At the DFT-PBE level, tungsten vanadium selenide (WVSe$_{4}$) (Cmmm) shows a volume of 21.3 Å³/atom.
At the SevenNet-0 (machine-learned potential) level, Zn$_{2}$SnGeO$_{6}$ (R3) (uniaxial strain ∥ [0001]: +2%) shows a volume of 11.3 Å³/atom.
According to DFT-PBE, Tb$_{3}$Co$_{3}$Ga intermetallic (Cmcm) has a volume of 18.9 Å³/atom.
According to PBE+D3(BJ), Bi$_{3}$InS$_{3}$Se$_{3}$ (R3m) has a volume of 26.0 Å³/atom.
According to SevenNet-0 (machine-learned potential), lanthanum gallium aluminum oxide (La$_{2}$GaAlO$_{6}$) (C2/m) (-1% biaxial strain parallel to (001)) has a volume of 11.5 Å³/atom.
At the DFT-PBEsol level, magnesium lead oxide (MgPbO$_{2}$) (Amm2) (-0.5% biaxial strain parallel to (010)) shows a volume of 14.0 Å³/atom.
According to PET-OMat-S (machine-learned potential), GdRu$_{4}$Ga$_{8}$ intermetallic (I4/mmm) (+3% biaxial strain parallel to (001)) has a volume of 16.7 Å³/atom.
At the vdW-DF-cx level, CaH$_{12}$O$_{6}$Br$_{2}$ (P321) (uniaxial strain ∥ [0001]: +0.5%) shows a volume of 10.2 Å³/atom. When unstrained CaH12O6Br2 (P321) is measured, the volume is 11.04 Å³/atom (diffraction).
At the PET-OMat-S (machine-learned potential) level, Al$_{3}$NAs$_{2}$ (Imm2) shows a volume of 18.2 Å³/atom.
According to DFT-PBE, NaCl-type ScS has a volume of 17.8 Å³/atom. In experiments on it, the volume is 17.23 Å³/atom (diffraction).
According to DFT-PBE, LiFeAsO$_{4}$ (I$\bar{4}$) has a volume of 13.7 Å³/atom.
At the DFT-PBEsol level, tin zinc oxide (SnZnO$_{2}$) (R3m) shows a volume of 14.8 Å³/atom.
At the DFT-PBEsol level, cubic Sr$_{2}$CaWO$_{6}$ shows a volume of 13.9 Å³/atom. Experimentally, Sr2CaWO6 (P21/c) has a volume of 13.84 Å³/atom (293 K, diffraction).
At the DFT-PBEsol level, TiB (Pnma) (-0.8% biaxial strain in the (001) plane) shows a volume of 10.3 Å³/atom. When unstrained TiB (Pnma) is measured, the volume is 10.67 Å³/atom (diffraction).
According to MACE-MPA-0 (machine-learned potential), CaGeCO (P3m1) has a volume of 17.0 Å³/atom.
At the DFT-PBE level, scandium aluminum oxide (ScAlO$_{3}$) (I4/mcm) shows a volume of 9.6 Å³/atom. Experimentally, ScAlO3 (Pnma) has a volume of 9.30 Å³/atom (293 K, diffraction).
According to DFT-PBEsol, K2AgSbCl6 (Fm-3m) has a volume of 28.7 Å³/atom.
According to PBE+D3(BJ), MoVS$_{2}$Se$_{2}$ (P3m1) (-3% biaxial strain parallel to (0001)) has a volume of 17.3 Å³/atom.
According to SevenNet-0 (machine-learned potential), Ba4ZnCdSn2 (R-3m) has a volume of 38.0 Å³/atom.
At the DFT-PBEsol level, magnesium yttrium oxide (MgY$_{2}$O$_{4}$) (I4/mmm) shows a volume of 11.8 Å³/atom.
At the SevenNet-l3i5 (machine-learned potential) level, Nb$_{6}$CoCu intermetallic (Pm$\bar{3}$) (uniaxial strain ∥ [001]: +0.8%) shows a volume of 16.8 Å³/atom.
According to DFT-PBEsol, layered LiMoO2 (R-3m) has a volume of 8.8 Å³/atom.
According to DFT-PBEsol, Hf$_{2}$GeSiO$_{8}$ (Cmmm) has a volume of 10.5 Å³/atom.
At the optB88-vdW level, Ge3Sn3N8 (Imm2) shows a volume of 12.4 Å³/atom.